compound; space group; experimental value; theory; volume per atom [A^3/atom]
CuLiPt2; P63/mmc, hexagonal; -; DFT-r2SCAN; 13.7
Br6K2Mn; I4/m, tetragonal; -; r2SCAN+U+rVV10; 29.1
Cs2InAlF6; Fm-3m; -; DFT-r2SCAN; 18.3
As2BaCu2Fe; Cmcm, orthorhombic; -; DFT-PBE; 19.5
indium oxychloride; Pmmn, orthorhombic; -; vdW-DF3-opt2; 19.6
lead nickelate; Pnma, orthorhombic; -; r2SCAN+rVV10; 11.0
Be5Ni2; P6/mmm, hexagonal; -; DFT-r2SCAN; 8.4
Cs2ZrF6; Pn-3m; Cs2ZrF6 (P-3m1): volume 19.81 Å³/atom (diffraction); DFT-PBE; 37.8